Calculated properties

Calculations on SrB2C2 (#140) with GGA-PBEsol (remark: without LO-TO splitting) yield a highest phonon wavenumber at q = 0 (without LO–TO splitting) of 1261 cm-1.
Calculations on Ti2W3 (R-3m) with SevenNet-0 (machine-learned potential) yield a heat of formation of -0.28 eV per atom.
Calculations on ordered Mg0.75Zn0.25O (#65) (at 4 gigapascals) with PET-MAD-S 1.6 (machine-learned potential) yield a Tr(κ_L)/3 at 300 K of 21.44 W/m·K and a mean κ_lat of the monoisotopic crystal at T = 300 K of 22.59 W/m·K.
Calculations on KAuH2 (#166) with PET-MAD-S 1.6 (machine-learned potential) (remark: doubtful: it relaxed to a cell whose proportions differ from the given one's by over 8%) yield a heat of formation of -0.24 eV per atom.
With r²SCAN, we obtain for SrZn2AlSi (#44) an electron-phonon coupling parameter of 0.295 and an electronic mean free path ℓ at 300 K of 14.98 nm.
Calculations on sodium oxide (Na2O) (#225) with HSE yield a computed band-gap energy of 3.52 eV.
Calculations on Li2NbBiO6 (R-3) with GGA-PBEsol yield a static ε_r of 40.0.
With HSE03, we obtain for BaCu2As2 (#129) a computed band-gap energy of 0.00 eV.
With r²SCAN, we obtain for Rh2Cu3 (#166) a softest optical mode frequency at q = 0 (negative if unstable) of 70.51 cm-1.
Calculations on Mg3STe2 (#164) with PET-OMAD-S (machine-learned potential) (remark: without LO-TO splitting) yield a highest phonon wavenumber at q = 0 (without LO–TO splitting) of 287 cm-1.
Calculations on YCu4Al2 (I4/mmm) with r²SCAN yield a heat of formation of -0.37 eV per atom.
Calculations on W2Cr3Mo (#38) with optB88-vdW yield a density of electronic states g(E) within roughly 0.2 eV on either side of the Fermi level of 0.687 states/eV per atom.
With rev-vdW-DF2, we obtain for Y2Au2In (Cmmm) a volume per atom of 23.3 Å^3/atom.
With GGA-PBEsol, we obtain for ZrNbCu2Si4 (#99) a bulk modulus of 160 GPa.
Calculations on PbGeSeTe (#160) with revPBE0 yield a computed band-gap energy of 1.35 eV.
Calculations on Ca2AgIn (#225) with GGA-PBEsol (remark: without LO-TO splitting) yield a highest phonon wavenumber at q = 0 (without LO–TO splitting) of 188 cm-1.
With r²SCAN, we obtain for CdSnGeZnO4 (Pm) (remark: doubtful: the cell and its end members may not have kept one structure) an energy relative to the composition-weighted average of CdSn2ZnO4 and CdGe2ZnO4 in their Pm forms of 35.26 meV per atom.
Experiment gives LiCN (Pnma) a formation enthalpy of -121 kJ/mol. With vdW-DF-cx, we obtain for lithium cyanide (LiCN) (#59) a heat of formation of -0.27 eV per atom.
With N12, we obtain for Nb4TiMo3 (#123) a computed band-gap energy of 0.00 eV.
Calculations on CuHg2GaSe4 (I-4) with SevenNet-l3i5 (machine-learned potential) yield a shear modulus (VRH average) of 16.63 GPa, an E_Hill of 44.92 GPa, an elastic constant C11 of 65.43 GPa, an elastic constant C12 of 43.90 GPa, an elastic constant C13 of 43.02 GPa and an elastic constant C33 of 60.50 GPa.
Calculations on Cu6InSn (#187) with r²SCAN yield a density of electronic states g(E) within roughly 0.2 eV on either side of the Fermi level of 0.289 states/eV per atom.
Calculations on SnGeBi2Te5 (R3m) with r²SCAN+rVV10 yield a unit-cell edge length a of 4.324 Å, a c lattice constant of 54.96 Å, a crystallographic density D_x of 6.982 g/cm³, a mean nearest-neighbour distance of 3.004 Å, a distance from tin to the closest atom in its first coordination shell of 2.964 Å and a maximum distance from Sn to its first-shell neighbors of 2.964 Å.
With GFN1-xTB (tight binding), we obtain for Ge4Si3C (#6) (remark: doubtful: it relaxed to a cell whose proportions differ from the given one's by over 8%) a density of electronic states g(E) within roughly 0.2 eV on either side of the Fermi level of 0.546 states/eV per atom.
Calculations on KNaS (#194) with GGA-PBEsol yield a heat of formation of -1.05 eV per atom.
With r²SCANh, we obtain for barium hexafluorostannate (BaSnF6) (#166) a computed band-gap energy of 7.16 eV.
Calculations on Cd4SnSe5 (#139) (uniaxial [110] strain of -2%) with r²SCAN yield a volume per atom of 23.5 Å^3/atom.
With rVV10, we obtain for vanadyl phosphate (VPO5) (#129) (remark: doubtful: two programs disagree under rVV10) a softest optical mode frequency at q = 0 (negative if unstable) of 41.23 cm-1.
Calculations on half-Heusler HfPtGe with DFT-LDA yield a bulk modulus of 175 GPa.
Calculations on Cd6HgS6Se (#160) with r²SCAN yield a softest optical mode frequency at q = 0 (negative if unstable) of 17.98 cm-1.
With DFT-LDA, we obtain for Nb2WTiSi4 (Pmm2) (remark: doubtful: it includes the strain energy of another functional's geometry) a heat of formation of -0.36 eV per atom.
With r²SCAN0, we obtain for ZnSiN2 (P3m1) a computed lowest direct bandgap of 3.065 eV.
In experiments on unstrained Gd2O3 (Ia-3), the highest zone-centre phonon is 569 cm⁻¹ (powder, Raman). With HISS, we obtain for hexagonal Gd2O3 (P-3m1) (-1.2% biaxial strain in the (10-10) plane) (remark: without LO-TO splitting) a highest phonon wavenumber at q = 0 (without LO–TO splitting) of 501 cm-1.